rVV10 predicts that Pb$_2$SSe (space group Amm2, #38) has a computed E$_g$^dir of 0.878 eV. In the lab, PbS0.5Se0.5 (alloy, Fm-3m) shows a band gap of 0.33 eV (300 K).

GFN1-xTB (tight binding) gives rock salt AgBr (biaxially strained by -1% in the (111) plane) a volume of 25.0 Å³ per atom. Experimentally, unstrained AgBr (Fm-3m) has a volume of 24.07 Å³/atom (diffraction).

r2SCAN predicts that Ga$_4$As$_3$Sb (space group R3m, #160) (biaxially strained by -1.6% in the (0001) plane) has an ε$_⊥$ (normal to the (0001) plane) of 0.675 %.

PBE predicts that TiTaGe$_2$ (space group Pmm2, #25) (biaxially strained by +1% in the (100) plane) has a density of states within about 0.2 eV of the Fermi energy of 0.444 states/eV per atom and a ⟨v$_F$⟩ of 5.797 10⁵ m/s.

r2SCAN gives VN (space group P6$_3$mc, #186) a density of states within about 0.2 eV of the Fermi energy of 0.463 states/eV per atom, a ⟨v$_F$⟩ of 2.473 10⁵ m/s, a modulus of rigidity (Hill average) of 67.01 GPa, a modulus of elasticity (Hill average) of 184.3 GPa, an elastic modulus C$_{11}$ of 307.5 GPa and an elastic modulus C$_{12}$ of 166.5 GPa. In the lab, VN (Fm-3m) shows a shear modulus of 159 GPa (isotropic average). In the lab, VN (cubic, Fm-3m) shows a Young's modulus of 380 GPa (298 K).

PBEsol gives cubic SrTiO$_3$ (space group Pm$\bar{3}$m, #221) (biaxially strained by -0.5% in the (001) plane) a computed E$_g$^dir of 2.135 eV. As measured, unstrained SrTiO3 (cubic perovskite, Pm-3m) has a smallest direct gap of 3.75 eV.

HSE06@PBE gives AlB$_3$N$_3$P (space group Pmm2, #25) a computed band gap of 2.46 eV.

PBE predicts that CaTiO$_3$ (space group Imma, #74) (keeping the SrTiO$_3$ lattice) (remark: doubtful) has a harmonic mean of the directional hole effective masses of 1.998 m_0.

HSE06@PBE gives KNaPt4Se3S3 (space group Cm) (-1.6% biaxial strain in the (001) plane) a computed E$_g$^dir of 1.845 eV.

rev-vdW-DF2 predicts that MgCdSn$_2$O$_4$ (space group Pm, #6) has a computed band gap of 0.65 eV.

GLLB-SC gives a sheet of HfZrS4 a computed band gap of 2.39 eV.

PBE predicts that Al3PAsSb (space group P3m1) (+2% uniaxial strain along [11-20]) (remark: without LO-TO splitting) has a highest optical phonon frequency at Γ of 414 cm-1.

MACE-MPA-0 (machine-learned potential) gives IrNi3Ge2Si2 (space group Pm) a modulus of rigidity (Hill average) of 68.70 GPa and a modulus of elasticity (Hill average) of 180.4 GPa.

PBE+D3 predicts that B$_4$P$_3$N (space group P$\bar{4}$3m, #215) has a bulk modulus B$_0$ of 191 GPa.

r2SCAN predicts that Ag4WO4 (space group I4/mmm) (remark: doubtful) has a harmonic mean of the directional hole effective masses of 0.351 m_0.

PBE+U predicts that LuEu2Rh3Si8 (space group Immm) has a net magnetic moment μ of 1.00 μB/atom.

PW91 gives hcp Sc (space group P6$_3$/mmc, #194) a resistivity–mean free path product in the basal plane of 14.04 10⁻¹⁶ Ω m² and a ρ$_{0λ}$ along c of 5.237 10⁻¹⁶ Ω m².

r2SCAN predicts that NiPt (space group P-6m2) (+1.2% uniaxial strain along [0001]) has a density of states within about 0.2 eV of the Fermi energy of 1.202 states/eV per atom, a ⟨v$_F$⟩ of 3.016 10⁵ m/s, a spin polarisation of the electronic states near the Fermi level of -70.20 %, a highest spin magnetic moment among all atomic sites of 0.908 μ_B and a uniaxial tensile stress (negative in compression) of 3.315 GPa. Experiment gives unstrained Ni0.5Pt0.5 (alloy, Fm-3m) an ordered moment of 0.28 μB (for Ni, magnetic diffuse neutron scattering).

LDA gives K2SbNbO6 (space group Pmm2) (remark: doubtful) a harmonic mean of the directional hole effective masses of 1.221 m_0.

PBE predicts that Al2PSb (space group P-4m2) (+1.2% uniaxial strain along [100]) has a unit-cell parameter c of 5.839 angstrom, a density of 3.393 g/cm³, a mean nearest-neighbour (NN) spacing of 2.497 angstrom, a min. Al–1NN distance of 2.446 angstrom, a longest center-to-vertex distance in the Al coordination polyhedron of 2.642 angstrom and a mean ε$_{trans}$ of -0.295 %.

r2SCAN gives ellisite (Tl$_3$AsS$_3$) (space group R3m, #160) a m.p. of 678.2 K. Experimentally, it has a melting point of 295 °C (incongruent, decomposes on fusion, freezing-point curves).

PBEsol gives WMoO$_5$ (space group Amm2, #38) (biaxially strained by +3.6% in the (001) plane) a volume of 13.8 Å³ per atom.

HSE06@PBE predicts that MoWO$_6$ (space group P4/mmm, #123) has a computed E$_g$^dir of 1.793 eV.

PBE+D3(BJ) predicts that GaNbP$_2$I$_2$ (space group P2/m, #10) has a computed band gap of 0.00 eV.

PBEsol gives Zr$_2$FePt$_3$ (space group R$\bar{3}$m, #166) (remark: doubtful) a density of states within about 0.2 eV of the Fermi energy of 1.297 states/eV per atom.

LDA+SOC gives an atomically thin sheet of TiSSe (uniaxial strain of -2.4% in the sheet plane, transverse to the shortest primitive vector) a density of states within about 0.2 eV of the Fermi energy of 0.246 states/eV per atom.

GW (G0W0@PBE) predicts that Bi$_2$S$_3$ (space group R$\bar{3}$m, #166) ((0001) biaxial strain, ε$_∥$ = +1.5%, ε$_⊥$ = 0) has a computed E$_g$^dir of 1.109 eV. Measurements on Bi2S3 (Pnma) find a smallest direct gap of 1.7 eV (electrodeposited film).

PBE+D3(BJ) predicts that ZrI4 (space group P2/c) (+2.4% uniaxial strain along [100]) has a lattice parameter along the a axis of 7.334 angstrom, a unit-cell edge length b of 8.290 angstrom, a unit-cell parameter c of 7.028 angstrom, a density of 4.945 g/cm³, a mean nearest-neighbour (NN) spacing of 2.781 angstrom and a min. Zr–1NN distance of 2.715 angstrom. Measurements on unstrained ZrI4 (monoclinic, P2/c) find a density of 4.793 g/cm³.

MS2 predicts that L12 Ni$_3$Mn has a density of states within about 0.2 eV of the Fermi energy of 0.496 states/eV per atom, a ⟨v$_F$⟩ of 3.923 10⁵ m/s, a spin polarisation of the electronic states near the Fermi level of 27.77 % and a highest spin magnetic moment among all atomic sites of 3.336 μ_B. As measured, Ni3Mn (Pm-3m) has an ordered moment of 3.2 μB (for Mn, ordered alloy).

r2SCAN gives Na$_6$Li$_2$CrO$_6$ (space group R$\bar{3}$, #148) a highest spin magnetic moment among all atomic sites of 2.150 μ_B.

MACE-MPA-0 (machine-learned potential) predicts that Ba$_3$HfTi$_2$O$_9$ (space group Amm2, #38) (+1% [001] uniaxial strain) has a ΔE vs. the undeformed cell of 0.650 meV/atom and a uniaxial tensile stress (negative in compression) of 1.466 GPa.

PET-OMat-S (machine-learned potential) gives KHgBr$_3$ (space group R$\bar{3}$c, #167) (remark: without LO-TO splitting) a highest optical phonon frequency at Γ of 147 cm-1.